DFT results

- hexagonal SrIn₂P₂ (P6₃/mmc): DFT-r2SCAN mean atomic volume 26.4 Å³/atom; vs experiment: volume = 25.86 Å³/atom (90 K, diffraction)
- tetragonal Cr₂Mn₃Ga (P4/mmm): OFR2 mean atomic volume 11.2 Å³/atom
- monoclinic Hg₃Bi₄Sb₂ (C2/m): r²SCAN+rVV10 mean atomic volume 30.7 Å³/atom
- tetragonal LiCu₂SbS₄ (I4̄2m): r²SCAN+rVV10 mean atomic volume 19.8 Å³/atom
- tetragonal NbNi₁₂Sb₃ (P4/mmm): DFT-r2SCAN mean atomic volume 12.5 Å³/atom
- tetragonal AcVO₄ (I4₁/a): DFT-r2SCAN mean atomic volume 14.5 Å³/atom
- HfGeO4 (I41/a): DFT-r2SCAN mean atomic volume 10.3 Å³/atom; vs experiment: volume = 10.34 Å³/atom (diffraction)
- orthorhombic distrontium silicide: DFT-r2SCAN mean atomic volume 33.4 Å³/atom; vs experiment: volume = 33.35 Å³/atom (diffraction)
- hexagonal Zr₆FeSb₂ (P6̄2m): DFT-r2SCAN mean atomic volume 21.5 Å³/atom
- triclinic ZrWO₄ (P1̄): DFT-r2SCAN mean atomic volume 11.6 Å³/atom
- rhombohedral ThB₂C (R3̄m): DFT-r2SCAN mean atomic volume 12.4 Å³/atom
- tetragonal Li₄RuH₅ (I4/m): DFT-r2SCAN mean atomic volume 7.9 Å³/atom